Computed values

Compound & Symmetry & System & Functional & Computed band gap [eV] & expt. \\
\hline
wurtzite MgTe & P63mc, No. 186 & optimized starting from the Cmc2_1 phase & DFT-PBE & 2.4 & band gap 3.49 eV (β, wurtzite, direct) \\
orthorhombic Sb2Te3 & Pnma, No. 62 & - & HSE06@PBE & 0.7 & Sb2Te3 (phase not stated): band gap 0.3 eV (approximate value, p-type) \\
trigonal AlGaN2 & P3m1, No. 156 & (0001) biaxial strain, ε = -1.5% & DFT-PBE & 2.5 & - \\
PdB & Pnma & on the lattice of CoB & DFT-PBEsol & 0.0 & - \\
rhombohedral Ti2O3 & R-3c, No. 167 & cell parameters taken from Fe2O3 & optB86b-vdW & 0.0 & unstrained Ti2O3 (corundum, R-3c): band gap 0.2 eV (optical conductivity) \\
cubic SnNiLa2O6 & Fm-3m, No. 225 & under 10 GPa & DFT-r2SCAN & 1.4 & - \\
Mg2Zn3O5 & R3m & -3% uniaxial strain along [0001], other dimensions held & mBJ & 3.1 & Zn0.6Mg0.4O (alloy, wurtzite, P63mc): optical gap 4.35 eV (film, 298 K, approximate, excitonic absorption edge, barrier layers, optical transmittance) \\
wurtzite MgSe & - & - & HSE06@PBE & 3.6 & MgSe (zincblende, F-43m): band gap 4.0 eV \\
orthorhombic GaScN2 & Pna21, No. 33 & - & mBJ & 4.2 & - \\
KAsO2 & R-3m & - & HSE06@PBE & 1.5 & - \\
NaMnO2 & P-1 & -1.2% biaxial strain in the (001) plane & DFT-PBEsol & 1.3 & - \\
Ruddlesden-Popper Ba2SnO4 & I4/mmm & +3% biaxial strain in the (001) plane & HSE06@PBE & 4.1 & - \\